Simulation summary

SevenNet-l3i5 (machine-learned potential) predicts that ordered SrZr0.5Hf0.5O3 (space group #123) has an average volume per atom of 14.5 Å^3/atom.
PBE+U predicts that IrGdSr2O6 (space group #148) has an average volume per atom of 14.4 Å^3/atom.
r2SCAN+D3(BJ) gives corundum-type dirhodium trioxide an average volume per atom of 10.5 Å^3/atom.
Measurements on LiAsSe2 (Cc) find a volume of 21.74 Å³/atom (100 K, diffraction). DFT (PBEsol) gives LiAsSe2 (space group Cc) an average volume per atom of 20.7 Å^3/atom.
DFT-LDA gives SiSbI (space group P3m1) an average volume per atom of 27.4 Å^3/atom.
PET-MAD-S 1.6 (machine-learned potential) gives Nb2BiAuO6 (space group #25) (-3% biaxial strain in the (100) plane) an average volume per atom of 13.0 Å^3/atom.
MACE-MPA-0 (machine-learned potential) gives pyrochlore Y2Hf2O7 (space group Fd-3m) an average volume per atom of 13.2 Å^3/atom.
As measured, LuH2 (Fm-3m) has a volume of 10.62 Å³/atom (diffraction). rev-vdW-DF2 gives fluorite-type LuH2 (space group Fm-3m) an average volume per atom of 10.3 Å^3/atom.
DFT (PBEsol) predicts that Zn7SSe6 (space group #44) (+1.2% uniaxial strain along [100]) has an average volume per atom of 22.0 Å^3/atom.
PET-OMat-S (machine-learned potential) gives ordered Sc0.5Al0.25In0.25N (space group #5) an average volume per atom of 11.2 Å^3/atom.
Tersoff (force field) gives ordered Si0.5Ge0.5 (space group #44) (-1% biaxial strain in the (001) plane) an average volume per atom of 21.0 Å^3/atom.
DFT (PBE) gives Cu2AgCo (space group #10) an average volume per atom of 13.3 Å^3/atom.
DFT (PBEsol) predicts that Sr2MgWO6 (strontium magnesium tungstate) (space group #225) (+1.2% biaxial strain in the (001) plane) has an average volume per atom of 12.5 Å^3/atom.
Experimentally, Cs2ReCl6 (Fm-3m) has a volume of 29.96 Å³/atom (diffraction). MACE-MPA-0 (machine-learned potential) gives Cs2ReCl6 (cesium hexachlororhenate(IV)) (space group #225) an average volume per atom of 33.5 Å^3/atom.
When CsSnF3 (P21/c) is measured, the volume is 22.72 Å³/atom (296 K, diffraction). DFT (PBEsol) predicts that CsSnF3 (cesium trifluorostannate) (space group #221) has an average volume per atom of 20.9 Å^3/atom.
DFT (PBEsol) gives Ni3CoFe2Mn2 (space group #99) an average volume per atom of 10.5 Å^3/atom.